Calculations on Ag₂Mn₂TiSe₆ (P3̄1m) with DFT (r2SCAN) yield a density of states within about 0.4 eV of the Fermi level of 0.386 states/eV per atom, a spin polarisation near the Fermi level of 88.65 % and a largest spin moment on one atom of 4.008 μB.
Calculations on Sc₂V₂O₇ (C2/m) with hybrid DFT (HSE06) yield a lattice constant a of 6.212 Å, a lattice constant b of 8.930 Å, a lattice constant c of 5.087 Å, a density of 3.627 g/cm³, a mean distance to the nearest neighbour of 1.836 Å and a β of the conventional cell of 99.76 °.
With r2SCAN+D3(BJ)-ATM, we obtain for the (101̄1) facet of CaMg₆Zn₆ (P6/mmm) (8.4 Å film) a work function of 3.86 eV.
With TPSS, we obtain for an iodine-for-tellurium substitution (4-fold site) in Rh₃Te₈ (R3̄) (1 in 24) a density of states within about 0.4 eV of the Fermi level of 0.337 states/eV per atom.
With DFT-PBEsol, we obtain for Mn3Ga4 (R-3m) a volume of 13.9 Å³ per atom.
With optB88-vdW, we obtain for the (001) facet of PtCu₄ (I4/m) (5.5 Å film) (remark: doubtful: it includes the strain energy of another functional's geometry) a surface energy of 1.93 J/m².
With r2SCAN+D3(BJ), we obtain for a selenium-for-tellurium substitution (3-fold site) in AgTe₃I (Pmna) (1 in 24) (remark: doubtful: it includes the strain energy of another functional's geometry) a substitution energy of -0.02 eV.
Calculations on a titanium-for-zirconium substitution (site 3 of 3) in Zr₁₀Ga₆C (P3̄1m) (5% Ti) with DFT (LDA) yield a density of states within about 0.4 eV of the Fermi level of 0.850 states/eV per atom.
With DFT-PBEsol, we obtain for Sb₄In₂Se₇SCl₂ (P1) a mean distance from S to its 3 nearest neighbours of 2.610 Å.
Calculations on Ni₂CuAl (I4̄m2) with DFT-PBEsol yield a density of states within about 0.4 eV of the Fermi level of 0.698 states/eV per atom.
With DFT (r2SCAN), we obtain for orthorhombic CaVO₃ a lattice constant a of 5.326 Å, a lattice constant b of 7.501 Å and a lattice constant c of 5.290 Å. Experiment gives it b = 7.543 Å (orthorhombic GdFeO3-type perovskite, four-axes X-ray diffraction, on the paper's own axes).
With hybrid DFT (HSE06), we obtain for Zn₄As₂Se (Cmcm) a computed widest gap near the Fermi level of 1.046 eV and a computed gap between filled and empty levels of 1.046 eV.